| Compound | Space group | measured | Functional | Remark | ΔEf [eV atom⁻¹] |
|---|---|---|---|---|---|
| PtAl2 | I4/mcm | PtAl2 (Fm-3m): formation enthalpy -252 kJ/mol, or -0.8706 eV/atom (quoted from the de Boer and Pretorius compilations) | PBE | - | -0.69 |
| NiTe | P63/mmc | NiTe (NiAs type, P63/mmc): formation enthalpy -8.52 kcal/mol, or -0.185 eV/atom (298 K) | PBE | doubtful: it includes the strain energy of another functional's geometry | -0.12 |
| N4 Nb2 Ta1 Zr1 | R-3m, #166 | - | PBEsol | - | -1.38 |
| Li4 Mo1 O4 | I4/m, #87 | - | LDA | doubtful: it includes the strain energy of another functional's geometry | -2.14 |
| Cl1 Ta2 | C2/m, #12 | - | SevenNet-l3i5 (machine-learned potential) | - | -0.08 |
| Ca1 Mn2 Se4 | Fd-3m, #227 | - | MACE-MPA-0 (machine-learned potential) | - | -0.77 |
| Pt2SSe2Te | P3m1 | - | rev-vdW-DF2 | - | 0.01 |
| 2H-CuGaO2 | P63/mmc | - | PBE+D4 | doubtful: it includes the strain energy of another functional's geometry | -1.34 |